According to r2SCAN+rVV10, Cr2SeS2 (C2/m) has a maximum local magnetic moment of 2.79 μ_B, a J_s of 0.00 T and an energy gain of the FM state over the most stable alternative spin configuration of -18 meV per magnetic atom.
According to r²SCAN, LiMnAs (P4/nmm) has a maximum local magnetic moment of 3.80 μ_B, a J_s of 0.00 T and an energy gain of the FM state over the most stable alternative spin configuration of -492.8 meV per magnetic atom. Experiment gives LiMnAs (P4/nmm) an ordered moment of 3.72 μB (for Mn, at 1.6 K, by neutron diffraction, on a powder).
At the r²SCAN level, SrCoP (P63/mmc) shows a maximum local magnetic moment of 1.56 μ_B, a J_s of 0.00 T and a spin polarization ratio at the Fermi energy (absolute value) of 0.0 %.
At the r2SCAN+U level, Ti4O7 (C2/m) shows a maximum local magnetic moment of 0.49 μ_B and a J_s of 0.00 T.
At the r²SCAN level, Y2In (P63/mmc) shows a maximum local magnetic moment of 0.35 μ_B and a spin polarization ratio at the Fermi energy (absolute value) of 77 %.
According to r2SCAN+U, elpasolite-type K2LiFeF6 has a maximum local magnetic moment of 4.08 μ_B, a J_s of 0.00 T and an energy gain of the FM state over the most stable alternative spin configuration of -1 meV per magnetic atom.
At the r²SCAN level, BiFeO3 (Cc) shows a maximum local magnetic moment of 3.63 μ_B, a J_s of 0.00 T and an energy gain of the FM state over the most stable alternative spin configuration of -215 meV per magnetic atom. In experiments on BiFeO3 (rhombohedral R3c), the saturation magnetisation is 0.0149 T (film, 298 K, weak ferromagnetism, maximum field 30 kOe, substrate contribution subtracted, magnetic hysteresis loop). In experiments on BiFeO3 (R3c), the ordered moment is 3.9 μB (for Fe, give or take 0.2, including the spin that spreads onto neighbouring oxygen, at 5 K, by inelastic neutron scattering, on a single crystal).
According to GGA-PBEsol, Sc3Mg (P63/mmc) (remark: the magnetic order is undecided) has a maximum local magnetic moment of 0.14 μ_B, a J_s of 0.08 T, a spin polarization ratio at the Fermi energy (absolute value) of 13 % and an energy gain of the FM state over the most stable alternative spin configuration of 1 meV per magnetic atom.
According to r2SCAN+U, NiMnIn2O6 (P21/c) has a maximum local magnetic moment of 2.73 μ_B, a J_s of 0.56 T and an energy gain of the FM state over the most stable alternative spin configuration of 9 meV per magnetic atom. Experiment gives it an ordered moment of 3 μB (for Mn, 1.5 K, neutron powder diffraction).
At the r2SCAN+U level, Mg2CoMoO6 (R3) shows a maximum local magnetic moment of 2.53 μ_B, a J_s of 0.00 T and an energy gain of the FM state over the most stable alternative spin configuration of -4 meV per magnetic atom.
At the r2SCAN+rVV10 level, GaThN (P4/nmm) shows a maximum local magnetic moment of 0.15 μ_B, a J_s of 0.00 T, a spin polarization ratio at the Fermi energy (absolute value) of 0.0 % and an energy gain of the FM state over the most stable alternative spin configuration of -30 meV per magnetic atom.
At the r2SCAN+rVV10 level, SrAgSn (P63/mmc) shows a maximum local magnetic moment of 0.11 μ_B, a J_s of 0.06 T, a spin polarization ratio at the Fermi energy (absolute value) of 16 % and an energy gain of the FM state over the most stable alternative spin configuration of 4 meV per magnetic atom.
According to r²SCAN, HfMnB4 (Cmmm) has a maximum local magnetic moment of 1.60 μ_B, a J_s of 0.00 T, a spin polarization ratio at the Fermi energy (absolute value) of 0.0 % and an energy gain of the FM state over the most stable alternative spin configuration of -20.4 meV per magnetic atom.
At the r²SCAN level, HfTiH3 (Cmmm) (remark: the magnetic order is undecided) shows a maximum local magnetic moment of 0.19 μ_B, a J_s of 0.00 T, a spin polarization ratio at the Fermi energy (absolute value) of 0.0 % and an energy gain of the FM state over the most stable alternative spin configuration of -1 meV per magnetic atom.
At the GGA-PBE level, SrNi2 (P4/nmm) shows a maximum local magnetic moment of 0.32 μ_B, a J_s of 0.00 T, a spin polarization ratio at the Fermi energy (absolute value) of 0.0 % and an energy gain of the FM state over the most stable alternative spin configuration of -1 meV per magnetic atom.
At the r²SCAN level, CuNi2O4 (P2/m) shows a maximum local magnetic moment of 1.50 μ_B and a J_s of 0.00 T.
At the r²SCAN level, YTc2Si2 (I4/mmm) (remark: the magnetic order is undecided) shows a maximum local magnetic moment of 0.21 μ_B, a J_s of 0.07 T, a spin polarization ratio at the Fermi energy (absolute value) of 23 % and an energy gain of the FM state over the most stable alternative spin configuration of 1.4 meV per magnetic atom.
At the r2SCAN+rVV10 level, CrSeI (F-43m) shows a maximum local magnetic moment of 2.98 μ_B, a J_s of 0.43 T and an energy gain of the FM state over the most stable alternative spin configuration of 3.4 meV per magnetic atom.
According to r²SCAN, Ni2FeGe (P4/mmm) has a maximum local magnetic moment of 2.84 μ_B, a J_s of 0.00 T, a spin polarization ratio at the Fermi energy (absolute value) of 0.0 % and an energy gain of the FM state over the most stable alternative spin configuration of -36.7 meV per magnetic atom.
According to r²SCAN, Rh2FeGe (I4/mmm) has a maximum local magnetic moment of 3.32 μ_B, a J_s of 0.89 T, a spin polarization ratio at the Fermi energy (absolute value) of 5 % and an energy gain of the FM state over the most stable alternative spin configuration of 96 meV per magnetic atom. Measurements on Rh2FeGe (phase not stated) find a saturation moment per atom of 0.547 μB (77 K, in 3 kOe).
At the r²SCAN level, fluorite-type MnF2 shows a maximum local magnetic moment of 4.37 μ_B, a J_s of 0.00 T and an energy gain of the FM state over the most stable alternative spin configuration of -13 meV per magnetic atom. In experiments on MnF2 (P42/mnm), the ordered moment is 5.12 μB (for Mn, neutron powder diffraction).
According to r²SCAN, Pb2MgReO6 (Fm-3m) has a maximum local magnetic moment of 0.48 μ_B, a J_s of 0.09 T, a spin polarization ratio at the Fermi energy (absolute value) of 96 % and an energy gain of the FM state over the most stable alternative spin configuration of 9 meV per magnetic atom.
At the r²SCAN level, La2MnPdO6 (R-3) shows a maximum local magnetic moment of 2.77 μ_B, a J_s of 0.47 T and an energy gain of the FM state over the most stable alternative spin configuration of 2 meV per magnetic atom.
At the r²SCAN level, Cr4TaN5 (P-6m2) (remark: the magnetic order is undecided) shows a maximum local magnetic moment of 2.24 μ_B and a J_s of 0.00 T.